At the LDA level, D019 Co3Mo (biaxially strained by +0.5% in the (0001) plane) shows a density of states within about 0.2 eV of the Fermi energy of 1.045 states/eV per atom, a degree of spin polarisation around E_F of 0.05 % and a highest spin magnetic moment among all atomic sites of 0.028 μ_B.
According to PBEsol, Zn3Ag5 in No. 65 has an atomic volume of 15.6 Å3/atom.
At the PET-OMat-S (machine-learned potential) level, Al3MoTi4 in No. 123 shows a second-order elastic constant C44 of 68.14 GPa and a Hill-averaged Poisson ratio of 0.363.
According to PET-OMAD-S+D3(BJ) (machine-learned potential), Na2PtS2 in Immm has a polycrystalline shear modulus in the Voigt-Reuss-Hill approximation of 18.66 GPa, a modulus of elasticity (Hill average) of 49.84 GPa, a Hill-averaged Poisson ratio of 0.335, a longitudinal sound speed in the polycrystalline material of 3.702 km s⁻¹, a v_t (polycrystal) of 1.843 km s⁻¹ and a Debye temperature Θ_D from the average sound velocity of 233.0 K.
At the r²SCAN level, CaIrO3-type MgGeO3 shows an absorption edge at α = 10 μm⁻¹ of 5.219 eV, a power reflection coefficient at 589 nm of 9.949 %, a refractive index at 589 nm of 1.921, an imaginary part of the refractive index at 589 nm of 0.000, a refractive index at 193 nm of 2.184 and an imaginary part of the refractive index at 193 nm of 0.243. In the lab, MgGeO3 (phase not stated) shows a refractive index of 1.741 (at 589 nm, least principal value).
At the r²SCAN level, CoTiHfSi2 in No. 119 (remark: doubtful) shows an atomic volume of 16.0 Å3/atom.
According to PBEsol, CuCrO2 in P63/mmc (spins parallel) has a lattice parameter a of 2.964 Å, a c-axis lattice parameter of 11.31 Å, a D_calc of 5.693 g/cm3 and a mean distance to the closest neighbouring atom of 1.870 Å. As measured, CuCrO2 (P63/mmc) has a = 2.974, c = 11.4 Å (diffraction).
According to PET-MAD-S 1.6 (machine-learned potential), Ga5N2PAs2 in No. 44 (remark: without LO-TO splitting) has an ω_max(Γ) of 560 cm^-1.
At the PBEsol level, PbCd2SiSb4 in No. 121 shows a density of states within about 0.2 eV of the Fermi energy of 0.251 states/eV per atom.
At the r²SCAN level, SnAlAgS4 in No. 5 shows a ΔH_f of -0.66 eV per atom.
According to mBJ, TiSiC2 in No. 186 (uniaxial strain ε = -1.5% along [11-20]) (remark: doubtful) has a m_h* (harmonic average over directions) of 1.534 m_0.
At the PBEsol level, MgCr2VB4 in No. 47 shows an atomic volume of 9.2 Å3/atom.
At the HSE06 level, Al6CuRu2 in No. 71 shows a ΔH_f of -0.34 eV per atom.
At the PBEsol level, PtNi5Ir4 in No. 38 shows a density of states within about 0.2 eV of the Fermi energy of 1.496 states/eV per atom, a degree of spin polarisation around E_F of -1.83 % and a highest spin magnetic moment among all atomic sites of 0.162 μ_B.
According to PBEsol+D3(BJ), GaIn2Sb3 in No. 12 has a density of states within about 0.4 eV of the Fermi energy of 0.381 states/eV per atom.
According to LDA, Hf3GaC in Pm-3m has a density of states within about 0.2 eV of the Fermi energy of 0.441 states/eV per atom, a polycrystalline shear modulus in the Voigt-Reuss-Hill approximation of 82.96 GPa, a modulus of elasticity (Hill average) of 213.9 GPa, a second-order elastic constant C11 of 337.7 GPa, a second-order elastic constant C12 of 84.51 GPa and a second-order elastic constant C44 of 62.13 GPa.
At the HSE06 level, Zr3CrSe8 in P-3m1 shows a magnetization M of 0.25 μ_B/atom.
According to LDA, Ti2S in No. 194 has a density of states within about 0.2 eV of the Fermi energy of 0.673 states/eV per atom.
According to evGW0@r2SCAN, In2ZnGeO6 in No. 146 (-2.4% [0001] uniaxial strain, lateral dimensions fixed) has a theoretical band-gap energy of 3.63 eV.
According to vdW-DF-cx, HfRhIn5 in P4/mmm has a density of states within about 0.2 eV of the Fermi energy of 0.414 states/eV per atom.
According to r²SCAN, Pd2Si3 in No. 116 has an atomic volume of 15.4 Å3/atom.
At the PBEsol level, BiTi2Sc2Sb in No. 107 shows a ΔH_f of -0.61 eV per atom.
At the BEEF-vdW level, Sn2Mo2C in No. 194 shows an atomic volume of 17.5 Å3/atom.
At the r²SCAN level, Ga7As6Sb in No. 160 (biaxially strained by +1% in the (0001) plane) shows a lattice parameter a of 4.097 Å, a c-axis lattice parameter of 69.27 Å, a D_calc of 5.242 g/cm3, a mean distance to the closest neighbouring atom of 2.467 Å, a distance from arsenic to the closest atom in its first coordination shell of 2.446 Å and a distance from arsenic to the furthest atom in its first coordination sphere of 2.493 Å.